Calculated properties

Ag1 Au4 (C2/m) by PET-OMAD-S (machine-learned potential) -> lowest q = 0 optical phonon frequency ν_opt (minus sign if imaginary) 61.22 cm-1
LiC (Immm) by PET-OMat-S (machine-learned potential) -> cell volume per atom 12 Å3/atom; vs measured: volume = 11.99 Å³/atom (diffraction)